Simulation summary

We ran MS1 on Ni$_3$CoSe$_2$S$_2$ [Cmm2] and found that its DOS within ~0.2 eV of E$_F$ is 0.606 states/eV per atom, its spin polarisation of the electronic states near the Fermi level is 40.33 % and its maximum spin magnetic moment on a single atom is 1.244 μB. In experiments on unstrained SiO2 (P42/mnm), the optical gap is 8.75 eV (single crystal, 290 K, optical absorption threshold). When α-cristobalite SiO2 [P41212] (+1.5% shear strain between [001] and [110]) is calculated with HSE06 hybrid DFT, the calculated lowest direct bandgap is 7.411 eV, the harmonic mean of the directional hole effective masses is 1.665 mₑ, the strain energy is 0.850 meV per atom and the τ$_{shear}$ is 1.187 GPa. We ran DFT (PBEsol) on Ni12AlP3 [P4/mmm] and found that its bulk modulus is 227 GPa. When NiSnPd3Al [P-6m2] is calculated with RPA@r²SCAN (remark: doubtful: it includes the strain energy of another functional's geometry), the formation enthalpy is -0.54 eV per atom. We ran rVV10 on C9H7N3OTe [P-1] (remark: without LO-TO splitting) and found that its ω$_{max}$(Γ) is 3260 cm^-1. We ran rMS-RPBEl on Mo2Co [I4/mcm] and found that its average volume per atom is 13.8 A^3/atom. Measurements on unstrained HfGeO4 (I41/a) find a volume of 10.34 Å³/atom (diffraction). We ran r2SCAN meta-GGA on scheelite-type HfGeO$_4$ ((110) plane strained biaxially by +1.2%) and found that its average volume per atom is 10.4 A^3/atom. We ran rev-vdW-DF2 on Pt$_2$SnS$_2$Se$_4$ [P3m1] (under uniaxial strain of +1.5% in the [0001] direction) and found that its DOS within ~0.2 eV of E$_F$ is 0.131 states/eV per atom, its strain energy is 0.204 meV per atom and its uniaxial normal stress (compression negative) is 0.328 GPa.